{"compound": "VGaTe4", "space_group": "P2/m, #10", "system": "neutral gallium-on-tellurium antisite (next to 1 Ga and 2 V), supercell size: 24 atoms, reference: pure elements", "method": "optB88-vdW", "remark": "doubtful: it includes the strain energy of another functional's geometry", "defect formation energy [eV]": 0.8}
{"compound": "ZrGe", "space_group": "Fm-3m, #225", "method": "DFT-PBEsol", "calculated E_gap [eV]": 0.0, "experiment": "ZrGe (Pnma): band gap 0 eV (metallic, no gap)"}
{"compound": "AlB2-type ZrB2", "space_group": "P6/mmm, #191", "method": "DFT (LDA)", "mean density of states in a window of roughly ±0.2 eV centred on E_F [states/eV per atom]": 0.107}
{"compound": "GeBi2Te4", "space_group": "R-3m", "system": "sheet, 1 layer", "method": "PW91", "E_vac − E_CBM [eV]": 4.2}
{"compound": "TiSn2S3Se3", "space_group": "P3m1", "method": "DFT (LDA)", "ΔH_f [eV atom⁻¹]": -0.7}
{"compound": "La2Mg17", "space_group": "P6_3/mmc, #194", "system": "zinc incorporated on the magnesium sublattice (12-fold site), on 1 of 34 sublattice sites", "method": "PET-OMAD-S (machine-learned potential)", "substitution energy [eV]": -0.1}
{"compound": "(100) Pt2GeSi surface", "space_group": "Pmn2_1, #31", "system": "7.2 Å thick film", "method": "PET-OMat-S (machine-learned potential)", "surface energy γ [J/m2]": 1.2}
{"compound": "chalcopyrite CuGaSe2", "space_group": "I-42d", "system": "(110) surface, 8.0 Å film", "method": "DFT (LDA)", "calculated E_gap [eV]": 0.9, "experiment": "bulk CuGaSe2 (chalcopyrite, I-42d): band gap 1.67 eV (direct)"}
{"compound": "NbC", "space_group": "Immm", "method": "DFT-r2SCAN", "mean density of states in a window of roughly ±0.4 eV centred on E_F [states/eV per atom]": 0.343}
{"compound": "InAlB2N4", "space_group": "Cm, #8", "method": "DFT-PBEsol", "atomic volume [Å³/atom]": 10}
{"compound": "GeS2", "space_group": "P4_2/nmc, #137", "system": "atomically thin sheet, N = 4 layers", "method": "r2SCAN+D3(BJ)", "remark": "doubtful", "directionally averaged hole effective mass (harmonic mean) [m_e]": 0.693}
{"compound": "Ni6PtPdCo6Fe2", "space_group": "I4mm, #107", "method": "EAM (force field)", "Hill-averaged shear modulus G_H [GPa]": 61.01, "E_VRH [GPa]": 164.0, "max. Γ phonon freq. (computed cell) [cm^-1]": 303.8, "ΔE_mix vs. P4mm FeCo3PtNi3 and P4mm FeCo3PdNi3 [meV/atom]": 3.108}
{"compound": "(0001) hcp Au surface", "space_group": "P6_3/mmc, #194", "system": "12.2 Å thick film", "method": "revPBE+D3(BJ)", "electron work function [eV]": 5.1, "experiment": "Au (phase not stated): work function 5.1 eV (clean surface in vacuum)"}
{"compound": "(11-20) α-AlLiO2 surface", "space_group": "R-3m, #166", "system": "7.0 Å thick film", "method": "PBE0@PBE", "E_vac − E_CBM [eV]": 1.7}
{"compound": "body-centered cubic Ta", "method": "DFT-PBEsol", "lattice parameter a [Å]": 3.282, "volumetric mass density [g/cc]": 17.00, "mean NN distance [Å]": 2.843, "average bond length from Ta to its 8 closest atoms [Å]": 2.843, "experiment": "a = 3.3 Å (bcc, bulk), density 16.6 g/cm³ (bulk)"}
{"compound": "cotunnite (PbCl2)", "system": "neutral chlorine vacancy (4-fold site), 24-atom cell, Cl-rich growth conditions", "method": "PET-OMat-S (machine-learned potential)", "defect formation energy [eV]": 3.1}
{"compound": "ScInAlGaO6", "space_group": "R3", "method": "MACE-MPA-0 (machine-learned potential)", "elastic stiffness c44 [GPa]": 74.73, "max. Γ phonon freq. (computed cell) [cm^-1]": 640.2, "ΔE_mix vs. R3 In2AlGaO6 and R3 Sc2AlGaO6 [meV/atom]": 8.933, "Poisson's ratio (Voigt–Reuss–Hill average)": 0.290, "polycrystalline longitudinal elastic wave velocity v_l [km s⁻¹]": 7.115, "transverse acoustic velocity v_T in polycrystalline form [km s⁻¹]": 3.868}
{"compound": "(11-20) SnInAu surface", "space_group": "R-3m, #166", "system": "7.0 Å thick film", "method": "r2SCAN+SOC", "electron work function [eV]": 4.4}
{"compound": "GaCu2ScO4", "space_group": "P-3m1, #164", "system": "mercury incorporated on the gallium sublattice, on 1 of 4 sublattice sites", "method": "DFT-r2SCAN", "net μ_spin per cell [Bohr magnetons]": 1, "maximum local spin moment [Bohr magnetons]": 0.093}
{"compound": "Cu2Mg3As2Te", "space_group": "P4/mmm, #123", "system": "neutral tellurium vacancy, periodic cell with 32 atoms", "method": "DFT-PBEsol", "average outward relaxation of the first-neighbor shell around the defect [Å]": -0.235, "maximum host-atom displacement Δr_max [Å]": 0.411}
{"compound": "La2BC3", "space_group": "Amm2, #38", "method": "r2SCAN+SOC", "remark": "doubtful: it includes the strain energy of another functional's geometry", "ΔH_f [eV atom⁻¹]": -0.2}
{"compound": "Li2GaAlO4", "space_group": "C2/m", "method": "DFT-PBEsol", "ε_s": 13}
{"compound": "Bi2Sb2SeTe5", "system": "neutral tellurium-on-bismuth antisite in a sheet, periodic cell with 20 atoms", "method": "DFT-PBEsol", "remark": "doubtful", "net μ_spin per cell [Bohr magnetons]": 0.097, "maximum local spin moment [Bohr magnetons]": 0.022}
{"compound": "SnSSe", "space_group": "P3m1", "system": "sheet, 2 layers", "method": "PBE+D3(BJ)", "E_vac − E_CBM [eV]": 5.5}
{"compound": "Hf4TiSnS12", "space_group": "P-1", "method": "r2SCAN+rVV10", "remark": "doubtful: it includes the strain energy of another functional's geometry", "ΔE_mix vs. C2/m Hf2SnS6 and C2/m Hf2TiS6 [meV/atom]": 12.43}
{"compound": "(010) Au2O3 surface", "space_group": "Fdd2, #43", "system": "6.4 Å thick film", "method": "DFT-r2SCAN", "calculated smallest valence-to-conduction band gap at the same k-point [eV]": 0.386}
{"compound": "Ga2RuLi", "system": "(110) surface slab, approximately 11 Å thick", "method": "DFT (LDA)", "mean density of states in a window of roughly ±0.2 eV centred on E_F [states/eV per atom]": 0.463}
{"compound": "matlockite (PbFCl)", "method": "DFT-PBEsol", "ΔH_f [eV atom⁻¹]": -1.8, "experiment": "formation enthalpy -534.7 kJ/mol (298 K)"}
{"compound": "ScBaO2F", "space_group": "P4/mmm, #123", "method": "DFT-PBEsol", "atomic volume [Å³/atom]": 14}
{"compound": "BN", "space_group": "F-43m, #216", "method": "DFT-r2SCAN", "atomic volume [Å³/atom]": 6, "experiment": "volume 5.91 Å³/atom (diffraction)"}
{"compound": "antifluorite Li2S", "space_group": "Fm-3m", "system": "Cd substituting for Li, 1 in 32", "method": "SCAN", "net μ_spin per cell [Bohr magnetons]": 1, "maximum local spin moment [Bohr magnetons]": 0.181}
{"compound": "TiPBr", "space_group": "Pmmn, #59", "system": "tin incorporated on the titanium sublattice, on 1 of 8 sublattice sites", "method": "vdW-DF-cx", "remark": "doubtful: the average over energy may be far from the value at the Fermi level itself, and can even change the other way", "mean density of states in a window of roughly ±0.4 eV centred on E_F [states/eV per atom]": 0.303}